Computed values

RbO [Immm] by DFT-PBE => unit cell dimension a 4.264 angstrom, b-axis lattice constant 6.064 angstrom, cell length c 7.192 angstrom, mass density 3.624 g/cm3, average nearest-neighbor distance ⟨dNN⟩ 2.190 angstrom [observed: a = 4.201 Å (experimental cell quoted from Crystal Structures 1, on the paper's own axes), density = 3.8 g/cm³ (orthorhombic, 298 K)]
hexagonal WNbO4 [P-6m2] by PBE+D3(BJ) => average volume per atom 11.9 A^3/atom
monoclinic Mg3GeO4 [Cm], under an applied pressure of 3 GPa by rev-vdW-DF2 => unit cell dimension a 4.262 angstrom, b-axis lattice constant 4.204 angstrom, cell length c 9.619 angstrom, mass density 4.111 g/cm3, average nearest-neighbor distance ⟨dNN⟩ 2.011 angstrom, mean radius of the first coordination shell around the magnesium site 2.098 angstrom
18R-ZnS [R3m], started as R3m (form 1) by DFT-PBE => computed direct band gap 2.036 eV [observed: ZnS (sphalerite, F-43m): band gap = 3.54 eV (298 K)]
tetragonal BaSnO2S [P4/mmm], under an applied pressure of 2 GPa by DFT-PBEsol => ΔV/V -1.960 %
orthorhombic TiTaCoAl [Pmmm], [001]–[100] shear strain: +2.25% by DFT-PBE => average nearest-neighbor distance ⟨dNN⟩ 2.689 angstrom, smallest first-neighbour distance of titanium 2.689 angstrom, longest Ti–neighbour distance in the first coordination sphere 2.876 angstrom
hexagonal Al3Ta3N8 [P-6] by DFT-PBE (remark: doubtful) => hole effective mass mh* harmonically averaged over directions 1.460 m₀
trigonal MnNiSbI [P3m1] by DFT-PBEsol => mass density 7.467 g/cm3, average nearest-neighbor distance ⟨dNN⟩ 2.629 angstrom, unit cell dimension a 3.969 angstrom, cell length c 5.907 angstrom, mean distance between the manganese site and the 8 closest atoms 2.815 angstrom
cubic BaCaFeH6 [F-43m] by SevenNet-0 (machine-learned potential) (remark: without LO-TO splitting) => highest-frequency Γ mode without LO–TO splitting 1627 1/cm
trigonal ordered Ga0.625Al0.375N [P3m1], +1% uniaxial deformation along [1-100], cell otherwise fixed by DFT-PBEsol => hole effective mass mh* harmonically averaged over directions 0.670 m₀, strain energy 1.152 meV atom⁻¹, uniaxial stress (tension positive) 3.527 GPa
tetragonal aluminum orthotantalate [P-4m2] by DFT (LDA) => mass density 7.891 g/cm3, average nearest-neighbor distance ⟨dNN⟩ 1.902 angstrom, unit cell dimension a 3.366 angstrom, cell length c 5.050 angstrom, mean distance between the aluminum site and the 4 closest atoms 1.900 angstrom [observed: AlTaO4 (alumotantite, Pbcn): density = 7.47 g/cm³]
rock-salt YS [Fm-3m] by DFT-PBEsol => c44 25.45 GPa, Poisson's ratio (Voigt–Reuss–Hill average) 0.293, aggregate compressional wave velocity VP 5.895 km s⁻¹, polycrystalline shear wave velocity 3.188 km s⁻¹, Debye temperature from elastic constants 388.6 K [observed: C44 = 30 GPa, Poisson's ratio = 0.284 (NaCl type, polycrystal), longitudinal speed of sound = 5794 m/s (NaCl type, polycrystal), transverse speed of sound = 3.18 km/s (from the elastic constants, on a single crystal), Debye temperature = 387 K (NaCl structure, from elastic constants, from measured elastic constants)]
hexagonal Sr2Co5Cd5 [P-6m2], constrained to the Sr2Pt5Cd5 lattice by DFT-PBE (remark: doubtful) => density of states within about 0.4 eV of the Fermi energy 0.919 states/eV per atom
hexagonal ordered Mo0.5W0.5Te2 [P-6m2] by rev-vdW-DF2 => electron effective mass m* 0.46 m₀
CuAu-ordered Ga2AsSb [P-4m2], Pm order with 67% unlike pairs by DFT-PBE => mass density 5.201 g/cm3, average nearest-neighbor distance ⟨dNN⟩ 2.565 angstrom
tetragonal hafnium(IV) oxide, under uniaxial strain of +3% in the [100] direction by optB88-vdW => minimum optical phonon frequency ω_min at the Γ point (imaginary modes negative) -151.9 1/cm
hexagonal ordered Ge0.75Si0.25 [P-6m2], under uniaxial strain of +2% in the [0001] direction by DFT-PBEsol => minimum optical phonon frequency ω_min at the Γ point (imaginary modes negative) 50.85 1/cm
monoclinic MnNbGa2 [P21], constrained to the MnNbSi2 lattice by DFT-PBEsol => net magnetization 0.36 μ_B/atom
trigonal Cd3Se2Te [P3m1], biaxial ε∥ = +3%, (0001) plane by GW (G0W0 from PBE) => computed band gap Eg 0.66 eV
rock salt lithium hydride, +2% biaxial (001) strain at constant perpendicular cell length by DFT-PBEsol (remark: without LO-TO splitting) => highest-frequency Γ mode without LO–TO splitting 656 1/cm [observed: unstrained LiH (Fm-3m): highest zone-centre phonon = 592.4 cm⁻¹]
hexagonal tungsten diarsenide [P6222] by DFT (LDA) => E_form 0.31 eV per atom
pyrite-type FeTe2 [Pa-3] by MACE-MPA-0 (machine-learned potential) (remark: doubtful: it includes the strain energy of another functional's geometry) => E_form -0.19 eV per atom [observed: FeTe2 (Pnnm): formation enthalpy = -17.2 kcal/mol (298 K)]
rhombohedral NbMoN2 [R-3m] by optB88-vdW => E_form -0.91 eV per atom
orthorhombic nickel monoboride [Cmcm], under uniaxial strain of +1.5% in the [001] direction by DFT (LDA) => density of states within about 0.2 eV of the Fermi energy 0.274 states/eV per atom, average Fermi velocity 4.978 10⁵ m/s, strain energy 1.474 meV atom⁻¹, uniaxial stress (tension positive) 4.169 GPa